formula & symmetry & case & measured & method & volume [Å³ per atom] \\
\hline
Cs2HfBr5I & I4mm & (110) in-plane biaxial strain of -1% & - & DFT (PBEsol) & 36.0 \\
VPt3 & P6_3/mmc & - & VPt3 (Pm-3m): volume = 14.49 Å³/atom (diffraction) & r2SCAN meta-GGA & 14.7 \\